When tetragonal Fe$_2$CoNi intermetallic (P4/mmm, No. 123) is calculated with PET-OMat-S (machine-learned potential), the volume per atom is 11.4 Å³/atom.
We ran GGA-PBE on Li2TaSbO6 (R-3) and found that its volume per atom is 10.8 Å³/atom.
We ran GGA-PBEsol on cubic WO$_3$ (tungstia) (Pm$\bar{3}$m, No. 221) and found that its volume per atom is 13.8 Å³/atom. When WO3 (P21/c) is measured, the volume is 13.22 Å³/atom (diffraction).
When rhombohedral Al1 In1 P1 Sb1 (R3m, No. 160) is calculated with GGA-PBE, the volume per atom is 28.0 Å³/atom.
When rhombohedral ZnSnH$_6$ (zinc tin hydride) (R$\bar{3}$m, No. 166) (pressurized to 20 GPa) is calculated with GGA-PBEsol, the volume per atom is 6.6 Å³/atom.
When cubic RbF (rubidium fluoride) (Pm$\bar{3}$m, No. 221) is calculated with GGA-PBE, the volume per atom is 20.6 Å³/atom. In experiments on RbF (Fm-3m), the volume is 22.43 Å³/atom (diffraction).
When B2 NiGa is calculated with DFT-LDA, the volume per atom is 11.5 Å³/atom. In the lab, it shows a volume of 12.09 Å³/atom (diffraction).
We ran GGA-PBEsol on orthorhombic Ni$_2$GaSb (nickel gallium antimonide) (Pmn2$_1$, No. 31) (-1.2% strain applied along the [001] axis) and found that its volume per atom is 14.7 Å³/atom.
We ran PET-OMat-S (machine-learned potential) on wurtzite copper monochloride and found that its volume per atom is 19.7 Å³/atom. When CuCl (P63mc) is measured, the volume is 21.25 Å³/atom (diffraction).
We ran GGA-PBE on NaCa2Sb3O10 (P4/mmm) and found that its volume per atom is 14.4 Å³/atom.
When epsilon-gallium monotelluride is calculated with r2SCAN+rVV10, the volume per atom is 30.3 Å³/atom. Experiment gives GaTe (C2/m) a volume of 29.94 Å³/atom (diffraction).
When orthorhombic HfV$_3$Si$_8$ (hafnium vanadium silicide) (Amm2, No. 38) (+0.75% strain applied along the [001] axis) is calculated with rSCAN, the volume per atom is 13.9 Å³/atom.
We ran PET-OMat-S (machine-learned potential) on titanium(IV) oxide-II (Pbcn, No. 60) and found that its volume per atom is 10.5 Å³/atom. Measurements on TiO2 (P42/mnm) find a volume of 10.41 Å³/atom (diffraction).
We ran GGA-PBEsol on γ-indium sesquiselenide and found that its volume per atom is 28.7 Å³/atom. In experiments on it, the volume is 28.22 Å³/atom (diffraction).
When wurtzite AlP (P63mc) (-1.2% biaxial strain in the (11-20) plane) is calculated with MACE-MPA-0+D3(BJ) (machine-learned potential), the volume per atom is 20.0 Å³/atom.
We ran MACE-MPA-0 (machine-learned potential) on Hf5ZrCN5 (P3m1) (at 8 GPa) and found that its volume per atom is 11.5 Å³/atom.
When Ge2NCl (Pmn21) is calculated with rev-vdW-DF2, the volume per atom is 17.8 Å³/atom.
We ran GGA-PBE on HfNbO4 (I4_1md, #109) and found that its volume per atom is 12.4 Å³/atom.
We ran GGA-PBEsol on hexagonal ordered Si$_{0.5}$Sn$_{0.5}$ (P6$_3$/mmc, No. 194) and found that its volume per atom is 21.9 Å³/atom.
We ran PET-OMAD-S (machine-learned potential) on rhombohedral ordered Sc$_{0.5}$In$_{0.5}$N (R$\bar{3}$m, No. 166) ((0001)-plane biaxial strain: +1%) and found that its volume per atom is 12.0 Å³/atom.
We ran GGA-PBEsol on cubic ordered Si$_{0.125}$Ge$_{0.875}$ (P$\bar{4}$3m, No. 215) ((111)-plane biaxial strain: -1.6%) and found that its volume per atom is 22.0 Å³/atom.
We ran GGA-PBE on orthorhombic TiTaNbAl$_9$ intermetallic (Fmm2, No. 42) and found that its volume per atom is 16.0 Å³/atom.
We ran AM05 on tetragonal Cu1 Ge1 In1 Se4 (I$\bar{4}$, No. 82) ((001)-plane biaxial strain: -1%) and found that its volume per atom is 25.3 Å³/atom.
We ran r2SCAN meta-GGA on orthorhombic LiMnO$_2$ (lithium manganese dioxide) (Pmmn, No. 59) ((010)-plane biaxial strain: +0.5%) and found that its volume per atom is 9.1 Å³/atom. When unstrained LiMnO2 (Pmmn) is measured, the volume is 9.17 Å³/atom (diffraction).
When tetragonal Fe$_5$Co$_3$Ni$_2$ intermetallic (P4/mmm, No. 123) is calculated with GGA-PBEsol, the volume per atom is 11.0 Å³/atom.
When rhombohedral In$_6$GaSb$_7$ (indium gallium antimonide) (R3m, No. 160) ((0001)-plane biaxial strain: -1.6%) is calculated with GGA-PBE, the volume per atom is 34.8 Å³/atom.
When rhombohedral CrFe$_3$O$_6$ (chromium iron oxide) (R3, No. 146) ((0001)-plane biaxial strain: -2%) is calculated with rigid-ion Morse (force field), the volume per atom is 9.4 Å³/atom.
We ran PBE+D3(BJ) on SbTaC2 (R3m) and found that its volume per atom is 18.1 Å³/atom.
We ran r2SCAN meta-GGA on γ-TiCu (-1.5% strain applied along the [110] axis) and found that its volume per atom is 14.1 Å³/atom. In experiments on unstrained TiCu (P4/nmm), the volume is 14.22 Å³/atom (diffraction).
We ran CHGNet 0.3.0 (machine-learned potential) on InGa2ScN4 (P3m1) (-0.5% uniaxial strain along [0001]) and found that its volume per atom is 13.4 Å³/atom.
When O6RuSnSr2 (I4/m, #87) is calculated with GGA-PBEsol, the volume per atom is 12.6 Å³/atom.
We ran PET-MAD-S 1.6 (machine-learned potential) on Hf3N2 (R3m) and found that its volume per atom is 13.8 Å³/atom.